Simulation summary

SCAN+rVV10 run on MgBe2HgTe4 (P-42m) finished: mean atomic volume = 27.5 A^3/atom
rev-vdW-DF2 run on NbSi2Ti2 (P4/mbm), uniaxial strain ∥ [110]: +3% finished: mean atomic volume = 15.5 A^3/atom
GFN1-xTB (tight binding) run on ordered In0.5Ga0.5As (R3m) finished: mean atomic volume = 25.2 A^3/atom
mBEEF run on Cd2S3SeZn2 (Amm2) finished: mean atomic volume = 23.6 A^3/atom
HISS+SOC run on In2PAs (C2/m) finished: mean atomic volume = 21.4 A^3/atom
PET-MAD-S 1.6 (machine-learned potential) run on B3N2P (C222), at 1.5 GPa finished: mean atomic volume = 7.8 A^3/atom
r2SCAN+rVV10 run on Cd5S2Se2Te (Imm2) finished: mean atomic volume = 28.1 A^3/atom
DFT-PBEsol run on w-boron nitride (P6_3mc), uniaxial strain ∥ [11-20]: +1.2% finished: mean atomic volume = 5.9 A^3/atom; vs observed: unstrained BN (F-43m): volume 5.91 Å³/atom (diffraction)